Calculated properties

We ran SG4 on Hf3SnSe7Te (P3m1) (+2.4% biaxial strain in the (0001) plane) and found that its calculated band gap is 0.0 eV.

We ran optB88-vdW on Pb4Si7C (Pm) (on the lattice of Sn4Si7C) and found that its calculated band gap is 0.0 eV.

When ScCa2TaO6 (P4/mmm) is calculated with LDA, the calculated band gap is 1.9 eV.

When Sc2PbSb (Cmcm) is calculated with LDA, the calculated band gap is 0.0 eV.

We ran HSE06 on In2O3 (C2/m) and found that its calculated band gap is 2.0 eV. Experimentally, In2O3 (cubic, Ia-3) has a band gap of 2.8 eV.

When ilmenite LiNbO3 (+5.4% shear strain between [1-100] and [0001]) is calculated with HSE06, the calculated band gap is 5.6 eV. As measured, unstrained LiNbO3 (R3c) has an optical gap of 3.68 eV (direct, stoichiometric composition).

We ran HSE06+D3(BJ) on GaAs5 (Cc) (at 4 GPa) and found that its calculated band gap is 0.0 eV.

When Ag2CuAu9 (C2/m) (+1.5% biaxial strain in the (100) plane) is calculated with PBEsol, the calculated band gap is 0.0 eV.

When W2MoSe6 (P-6m2) is calculated with DD-RSH-CAM, the calculated band gap is 1.5 eV.

When C4H8N10O8 (P-1) (+3% biaxial strain in the (001) plane) is calculated with HSE06+D3(BJ), the calculated band gap is 3.8 eV.

We ran BEEF-vdW on U2N2Te (I4/mmm) (+1.8% shear strain between [100] and [001]) and found that its calculated band gap is 0.0 eV.

When IrCo2Ni2Si10 (R3m) (at 3 GPa) is calculated with r²SCAN, the calculated band gap is 0.0 eV.

We ran WC on Sr2FeO4 (I4/mmm) (spins up-up-down-down) and found that its calculated band gap is 0.0 eV.

When perovskite CsCdF3 is calculated with HSE06, the calculated band gap is 5.3 eV.

We ran HSE06 on MoZrN2 (P-6m2) and found that its calculated band gap is 0.0 eV.

When Bi2CuAgO4 (P-6m2) is calculated with HSE06, the calculated band gap is 1.6 eV.

When YAgTeSe (P2/m) is calculated with SCAN+rVV10, the calculated band gap is 0.7 eV.

We ran CAM-B3LYP on Al4SiC4 (P63mc) (-2% biaxial strain in the (0001) plane) and found that its calculated band gap is 5.1 eV. Experimentally, unstrained Al4SiC4 (hexagonal wurtzite-type Al4SiC4, P63mc) has a band gap of 2.5 eV (phase modulated spectroscopic ellipsometry).

We ran SCAN+rVV10 on BaLaAlO4 (I4mm) and found that its calculated band gap is 3.1 eV.

We ran GW (G0W0 from r2SCAN) on Rb2SnCl4I2 (I4/mmm) and found that its calculated band gap is 3.7 eV.

When La3YLu2O9 (P3m1) is calculated with PBEsol, the calculated band gap is 3.7 eV.

When AgLi2LaBi2 (P-3m1) (on the lattice of NaLi2LaBi2) is calculated with HSE06, the calculated band gap is 0.4 eV.

When TiMn4Mo (F-43m) is calculated with HSE06, the calculated band gap is 0.0 eV.

We ran LDA on Nb2SSeTe2 (P3m1) (on the lattice of Mo2SSeTe2) and found that its calculated band gap is 0.0 eV.